Computed values

1. monoclinic Na$_2$B$_8$O$_{13}$ (space group P2$_1$/c): PBE0 calculated least direct gap 7.97 eV
2. PbFCl-type SrClF: HSE06 calculated least direct gap 7.37 eV
3. ilmenite-type TiNiO$_3$: vdW-DF3-opt2 calculated least direct gap 1.16 eV
4. PbCl2-type ThS$_2$ (space group Pnma): GGA-PBE calculated least direct gap 1.05 eV
5. aragonite-type SrCO$_3$: r2SCAN+D4 calculated least direct gap 5.16 eV
6. vacancy-ordered double perovskite Cs$_2$TeBr$_6$ (space group Fm$\bar{3}$m): revTPSS calculated least direct gap 2.45 eV
7. tetragonal In$_2$ZnTe$_4$ (space group I$\bar{4}$), after r2SCAN+rVV10 structural relaxation: G0W0 from r2SCAN, plus r2SCAN's shift by spin-orbit coupling calculated least direct gap 1.67 eV [experiment: smallest direct gap 1.87 eV (reflectivity)]
8. alpha-Zn$_3$P$_2$: HSE06 calculated least direct gap 1.15 eV [experiment: band gap 1.5 eV (tetragonal, direct)]
9. RbInS2 (space group C2/c), on the r2SCAN+rVV10 structure: B3LYP calculated least direct gap 3.55 eV
10. zinc-blende InP (space group F-43m), on the r2SCAN+rVV10 structure: r2SCAN0 calculated least direct gap 2.27 eV [experiment: band gap 1.35 eV (300 K)]
11. K4Ge(P2S6)2 (space group C2/c): r²SCAN calculated least direct gap 2.60 eV
12. monoclinic LiN$_3$ (space group C2/m): LAK calculated least direct gap 4.75 eV
13. Cs2Ag2TiS4 (space group P42/mcm), on the r2SCAN+rVV10 structure: mTASK calculated least direct gap 2.43 eV
14. orthorhombic NaInTe$_2$O$_6$ (space group Pbca), using the r²SCAN-relaxed structure: r2SCAN with spin-orbit coupling calculated least direct gap 3.51 eV
15. orthorhombic WAg$_2$O$_4$ (space group Pnn2): HSEsol calculated least direct gap 3.38 eV [experiment: optical gap 3.22 eV (at an unstated temperature, on a commercial sample)]
16. trigonal Cs$_3$Sb$_2$Br$_9$ (space group P$\bar{3}$m1): HSE06 calculated least direct gap 2.59 eV [experiment: optical gap 2.3 eV (powder)]
17. BaHgSe2 (space group Pmc21): AM05 calculated least direct gap 0.95 eV [experiment: band gap 1.56 eV (optical diffuse reflectance spectroscopy)]
18. tetragonal Tl$_2$TeBr$_6$ (space group P4/mnc), after r2SCAN+rVV10 structural relaxation: HISS calculated least direct gap 3.06 eV [experiment: optical gap 2.06 eV (optical)]
19. tetragonal VDyO$_4$ (space group I4$_1$/amd), using the r²SCAN-relaxed structure: HSE06 (remark: 4f levels left out) calculated least direct gap 4.49 eV [experiment: band gap 3.65 eV (powder, diffuse reflectance)]
20. δ-Y2S3 (space group P21/m), on the r2SCAN structure: mTASK calculated least direct gap 2.98 eV [experiment: band gap 2.58 eV (monoclinic)]
21. Pd3P2S8 (space group P-3m1): PBE+D3 calculated least direct gap 1.58 eV
22. beta-SrCN$_2$: revTPSS calculated least direct gap 4.46 eV
23. orthorhombic SbSBr (space group Pnma), after r2SCAN+rVV10 structural relaxation: LC-ωPBE calculated least direct gap 7.02 eV [experiment: optical gap 2.2 eV (approximate, light absorption)]
24. In(OH)3 (space group R-3): r2SCANh calculated least direct gap 4.60 eV [experiment: In(OH)3 (Im-3): band gap 5.15 eV]